crystal  space group  system  method  remark  result  measured
Ag₂Cu₃AuSn₂  Pm, No. 6  (001) biaxial strain, ε = +0.5%  DFT (LDA)  -  V/N 15.7 Å3/atom  -
cubic perovskite potassium magnesium fluoride  Pm-3m, No. 221  -  DFT-PBE  without LO-TO splitting  top zone-centre optical mode 429 cm^-1  highest zone-centre phonon = 456.7 cm⁻¹ (single crystal, infrared reflectivity at room temperature)
ordered CdS₀.₁₂₅Se₀.₈₇₅  Pm, No. 6  +4.5% shear deformation between [100] and [001]  DFT-PBEsol  -  nearest-neighbor distance averaged over all atoms 2.608 Å; min. Se–1NN distance 2.626 Å; longest Se–X distance (X = first-shell neighbor) 2.656 Å  -
luzonite-type Ga₀.₇₅Al₀.₂₅As  -  (001) biaxial strain, ε = +2.4%  RPBE+D4  -  V/N 22.8 Å3/atom  -